LDA gives MnGaGe in P4/nmm, #129 a magnetic moment per atom of 0.58 μB/atom. In the lab, it shows a saturation moment per atom of 0.553 μB (Cu2Sb type).
GGA-PBEsol gives a film, in (100) orientation, of Mn$_{2}$As (dimanganese arsenide) (about 7 Å thick, with Fe for the outermost Mn) a magnetic moment per atom of 1.68 μB/atom.
r²SCAN gives Pb4FeRuTa2O12 in I4/mmm a magnetic moment per atom of 0.30 μB/atom.
rev-vdW-DF2 predicts that a 2D slab of VFeBr$_{6}$ in R3, #146 (2 layers) (remark: not the ground state) has a magnetic moment per atom of 0.76 μB/atom.
BLYP gives the (110) surface of Fe4Co in I4/m (9.0 Å film) a magnetic moment per atom of 2.51 μB/atom.
r²SCAN predicts that the (001) surface of CoAl in C2/m (3.9 Å film) has a magnetic moment per atom of 0.62 μB/atom.
LAK gives CrBr3 in R-3 a magnetic moment per atom of 0.75 μB/atom. Measurements on CrBr3 (R-3) find a saturation moment per atom of 0.75 μB (BiI3 type, saturation magnetization, easy axis c).
rev-vdW-DF2 predicts that pyrochroite H$_{2}$MnO$_{2}$ in P$\bar{3}$m1, #164 (remark: not the ground state) has a magnetic moment per atom of 1.00 μB/atom.
GGA-PBE gives a film, in (10$\bar{1}$0) orientation, of Ni (nickel) (about 9 Å thick) a magnetic moment per atom of 0.66 μB/atom.
optB86b-vdW predicts that PtNi$_{3}$ in Cmmm, #65 (remark: doubtful) has a magnetic moment per atom of 0.57 μB/atom. In experiments on Ni0.75Pt0.25 (alloy), the saturation moment per atom is 0.44 μB.
r²SCAN gives a film, in (111) orientation, of TiCo$_{3}$ (about 8 Å thick, with Rh for the outermost Co) a magnetic moment per atom of 0.53 μB/atom.
GGA-PBE predicts that the (100) face of TiVO$_{4}$ in Pmn2$_{1}$, #31 (4.4 Å film) has a magnetic moment per atom of 0.17 μB/atom.
LDA predicts that awaruite (Ni$_{3}$Fe) has a magnetic moment per atom of 1.16 μB/atom. Measurements on it find a saturation moment per atom of 1.183 μB (magnetic induction).
LDA gives the (101) face of CuAl2-type iron distannide (4.1 Å film) (remark: not the ground state) a magnetic moment per atom of 0.71 μB/atom.
LDA predicts that the (11-20) surface of RhCu in P-6m2 (5.3 Å film) (remark: doubtful) has a magnetic moment per atom of 0.28 μB/atom.
GGA-PBE predicts that TiAl$_{2}$GaO$_{6}$ in R3, #146 has a magnetic moment per atom of 0.10 μB/atom.